According to PET-OMat-S (machine-learned potential), Li₆Sb₂Se₃S₃ (No. 1) has a formation energy of -0.90 eV/atom.
According to BLYP+D3(BJ), In3AlP3As (Aem2) has a formation energy of -0.36 eV/atom.
According to r2SCAN, M'-YTaO₄ (No. 13) (remark: doubtful: it includes the strain energy of another functional's geometry) has a formation energy of -3.57 eV/atom. When YTaO4 (P2/c) is measured, the formation enthalpy is -2067 kJ/mol (M' monoclinic, powder, 298 K, oxide melt solution calorimetry with literature oxide enthalpies).
At the revTPSS level, V₂Pt₅NiSi₈ (No. 6) (remark: doubtful: it includes the strain energy of another functional's geometry) shows a formation energy of -0.57 eV/atom.
At the WC level, a sheet of BiSbSe2Te (remark: doubtful: it includes the strain energy of another functional's geometry) shows a formation energy of -0.24 eV/atom.
At the LDA level, La₃YAl₈ (No. 115) (remark: doubtful: it includes the strain energy of another functional's geometry) shows a formation energy of -0.50 eV/atom.
At the LDA level, CuCrS₂ (No. 160) (remark: doubtful: it includes the strain energy of another functional's geometry) shows a formation energy of -0.63 eV/atom.
At the PBEsol level, Cs2PbSnCl6 (Fm-3m) shows a formation energy of -1.53 eV/atom.
According to PET-OMAD-S (machine-learned potential), In₃GaPSb₂As (No. 25) has a formation energy of -0.12 eV/atom.
At the revPBE+D3(BJ) level, LiNS₃ (No. 167) shows a formation energy of -0.14 eV/atom.
According to AM05, anatase HfO2 (I41/amd) has a formation energy of -3.55 eV/atom. Measurements on HfO2 (monoclinic, P21/c) find a formation enthalpy of -1117.6 kJ/mol, or -3.861 eV/atom (298 K, combustion calorimetry).
At the r2SCAN level, Hf3Ta9In10 (C2/m) (remark: doubtful: it includes the strain energy of another functional's geometry) shows a formation energy of 0.03 eV/atom.
According to MACE-MPA-0+D3(BJ) (machine-learned potential), ZnTiO₂Cl₂ (No. 25) has a formation energy of -2.12 eV/atom.
At the PBEsol level, ThBiSe (No. 129) shows a formation energy of -1.13 eV/atom.
According to r2SCAN+D3(BJ), BiInSe₃ (No. 12) (remark: doubtful: it includes the strain energy of another functional's geometry) has a formation energy of -0.55 eV/atom.
According to PBE, Ti₂GeSi₃ (No. 5) has a formation energy of -0.50 eV/atom.
According to PBE, MnFe₂CoNi₂ (No. 10) has a formation energy of 0.00 eV/atom.
At the PBE level, MgSnO3 (R32) shows a formation energy of -2.08 eV/atom.
At the PBEsol level, AlB2-type LuB2 (P6/mmm) shows a formation energy of -0.75 eV/atom.
According to PBEsol, D0a TaNi₃ (remark: doubtful: it includes the strain energy of another functional's geometry) has a formation energy of -0.37 eV/atom.
At the MACE-MPA-0 (machine-learned potential) level, Li₃Sb (No. 221) shows a formation energy of -0.47 eV/atom.
According to SevenNet-l3i5 (machine-learned potential), Mg2SnSiO6 (Cc) has a formation energy of -2.31 eV/atom.
At the SevenNet-0 (machine-learned potential) level, PbSnO₃ (No. 161) shows a formation energy of -1.44 eV/atom.
According to r2SCAN+rVV10, WGe₂ (No. 139) (remark: doubtful: it includes the strain energy of another functional's geometry) has a formation energy of 0.10 eV/atom.